ThSi2-type YSi2 in I4_1/amd, no. 141 by r²SCAN → calculated bandgap energy 0.00 eV [observed: YSi2 (phase not stated): band gap = 0 eV (metallic, no gap)]
AlSe in R3m, no. 160 by DD-RSH-CAM with spin-orbit coupling → calculated bandgap energy 2.54 eV
laffittite (AgHgAsS3) by evGW0 → calculated bandgap energy 2.31 eV [observed: optical gap = 1.9 eV (at an unstated temperature)]
CdZn4Se5 in I-4m2 by DD-RSH-CAM with spin-orbit coupling → calculated bandgap energy 2.62 eV [observed: Cd0.2Zn0.8Se (alloy, zincblende, F-43m): band gap = 2.37 eV (film, 300 K, spectroscopic ellipsometry)]
kesterite Ag2ZnSiS4 by HSE → calculated bandgap energy 2.83 eV [observed: Ag2ZnSiS4 (Pc): optical gap = 3.28 eV]
Rb4ThO4 in C2/m by HSE → calculated bandgap energy 2.31 eV
α-SrCN2 in Pnma by HSE → calculated bandgap energy 4.80 eV
RbLuSe2 in R-3m, no. 166 by HSE → calculated bandgap energy 2.82 eV